First-principles data

When InAlNSb (P3m1) is calculated with PBE, the DOS within ~0.2 eV of E$_{F}$ is 0.222 states/eV per atom.
We ran HSE06@PBE on a two-dimensional structure of WSSe (R3m) (3 ML) and found that its theoretical energy band gap is 0.99 eV. When WSSe (R3m) is measured, the optical gap is 1.77 eV (film, 1 layer, 295 K, micro-photoluminescence peak).
We ran PET-OMAD-S (machine-learned potential) on InBi (P4/nmm) and found that its atomic volume is 29.0 Å3/atom. Measurements on it find a volume of 29.88 Å³/atom (diffraction).
When the (11-20) surface of ilmenite-type MgSnO3 (R-3) (10.5 Å film) is calculated with r2SCAN+D3(BJ), the ionization energy is 7.06 eV.
We ran PBEsol on ordered Ba$_{0.5}$Ca$_{0.5}$TiO$_{3}$ (P4/mmm) and found that its atomic volume is 12.0 Å3/atom.
We ran LDA on a Ga$_{\mathrm{Zn}}$ center (6-fold site) in AgZn$_{2}$ (P6$_{3}$/mmc) (12.5% Ga substitution) (remark: doubtful: the k-mesh, or the interpolation on it, may be too coarse) and found that its DOS within ~0.4 eV of E$_{F}$ is 0.188 states/eV per atom.
We ran PBE on a sheet of TiCrBr3Cl3 (remark: doubtful) and found that its electron affinity is 4.97 eV.
We ran PBE on Ti$_{2}$CN (P4/mmm) (remark: doubtful: it includes the strain energy of another functional's geometry) and found that its heat of formation is -1.32 eV atom⁻¹.
We ran PBE on the (010) facet of InSn (C2/m) (6.8 Å thick film) and found that its WF is 3.95 eV.
When the (11$\bar{2}$0) facet of ordered AlP$_{0.4}$As$_{0.6}$ (R3m) (6.0 Å thick film) is calculated with PBE, the surface energy σ is 0.81 J m⁻².
We ran PBE on the (010) facet of ordered Ta$_{0.5}$Nb$_{0.5}$ (Cmmm) (9.3 Å thick film) (remark: doubtful: it includes the strain energy of another functional's geometry) and found that its surface energy σ is 2.21 J m⁻².
When the (11$\bar{2}$0) facet of ordered In$_{0.5}$Ga$_{0.5}$P$_{0.5}$Sb$_{0.5}$ (P3m1) (8.5 Å thick film) is calculated with PBE+D3(BJ) (remark: doubtful: it includes the strain energy of another functional's geometry), the surface energy σ is 0.41 J m⁻².
We ran PBE0@PBE on ordered WS$_{0.25}$Se$_{1.75}$ (P3m1) and found that its theoretical largest energy gap near the Fermi level is 1.843 eV and its theoretical energy gap between occupied and unoccupied states is 1.843 eV.
We ran revPBE on the (0001) facet of C40 niobium disilicide (6.6 Å thick film) and found that its DOS within ~0.2 eV of E$_{F}$ is 0.887 states/eV per atom.
We ran BLYP on a Cl$_{\mathrm{O}}$ center (next to 1 Hf and 1 Ti) in ordered PbHf$_{0.5}$Ti$_{0.5}$O$_{3}$ (Pmm2) (16.7% Cl substitution) and found that its theoretical largest energy gap near the Fermi level is 2.617 eV and its theoretical energy gap between occupied and unoccupied states is 0.000 eV.
When Sb substituting for Cd in CdIn2O4 (I41/amd) (1 in 4) is calculated with MACE-MPA-0 (machine-learned potential), the energy of substitution is 1.11 eV.
When NaBiSe2 (Fd-3m) is calculated with PBE, the lattice parameter a is 12.07 Å, the density is 5.889 g/cc, the mean NN distance is 2.999 Å and the shortest interatomic distance is 2.980 Å. In the lab, NaBiSe2 (NaCl type, disordered cations, Fm-3m) shows a density of 6.4 g/cm³ (powder, pycnometer).
We ran r2SCAN+D3(BJ) on a neutral V$_{\mathrm{S}}$ center in ordered In$_{0.5}$Ga$_{0.5}$S$_{0.5}$Se$_{0.5}$ (P$\bar{6}$m2) (32-atom host supercell) and found that its average outward displacement of the defect's nearest neighbors is -0.231 Å and its maximum atomic displacement in the host lattice is 0.232 Å.
When the (010) surface of SnSiO4 (P21/c) (6.8 Å film) is calculated with PET-MAD-S 1.6 (machine-learned potential), the surface energy σ is 1.19 J m⁻².
When SnGeSe4 (P2/m) is calculated with r2SCAN+D3(BJ), the theoretical energy band gap is 0.29 eV.
When CaAgAs (P6$_{3}$/mmc) is calculated with PET-MAD-S 1.6 (machine-learned potential), the heat of formation is -0.87 eV atom⁻¹.
We ran PBE+D3 on a Cu$_{\mathrm{Ag}}$ center in Mg$_{2}$AgZn (Fm$\bar{3}$m) (sublattice concentration 1/8) and found that its DOS within ~0.4 eV of E$_{F}$ is 0.267 states/eV per atom.
When the (11$\bar{2}$0) facet of ZnSnAsSb (R3m) (8.5 Å thick film) is calculated with PBEsol, the ionization energy is 4.67 eV.
We ran LDA on a sheet of HfSnS4 (C2/m) (2 layers) and found that its ionization energy is 6.69 eV.